Computed values

cubic Sr2HfTiO6 (#225) by PBE -> average high-frequency dielectric constant 5.173, directionally averaged long-wavelength refractive index 2.274, signed birefringence (nε − nω) 0.000
tetragonal SiGeC2 (#115) by PBE -> average high-frequency dielectric constant 7.575, directionally averaged long-wavelength refractive index 2.752
AuCl (I41/amd) by PBEsol -> average high-frequency dielectric constant 5.649, directionally averaged long-wavelength refractive index 2.377
trigonal Sc2AlGa3As6 (#157) by PBEsol (remark: doubtful) -> average high-frequency dielectric constant 11.94
ZnSiO3 ilmenite by PBEsol -> average high-frequency dielectric constant 3.814, directionally averaged long-wavelength refractive index 1.953, signed birefringence (nε − nω) 0.031 [experimental value: ZnSiO3 (amorphous): refractive index = 1.65 (at 589 nm)]
tetragonal HfSnSi2O8 (#119) by PBEsol -> average high-frequency dielectric constant 3.975, directionally averaged long-wavelength refractive index 1.994, signed birefringence (nε − nω) 0.035
monoclinic KTlO (#12) by PBEsol -> average high-frequency dielectric constant 5.183, directionally averaged long-wavelength refractive index 2.277
orthorhombic Na2SeO4 (#70) by PBE -> average high-frequency dielectric constant 2.476, directionally averaged long-wavelength refractive index 1.574 [experimental value: refractive index = 1.52 (powder, at 589 nm, middle principal value, grain immersion)]